How well do first-principles methods describe Na3In(PO4)2 (P21/c)?

Volume: calculated: r2SCAN 11.84 Å³/atom | measured: 11.91 Å³/atom (293 K, diffraction)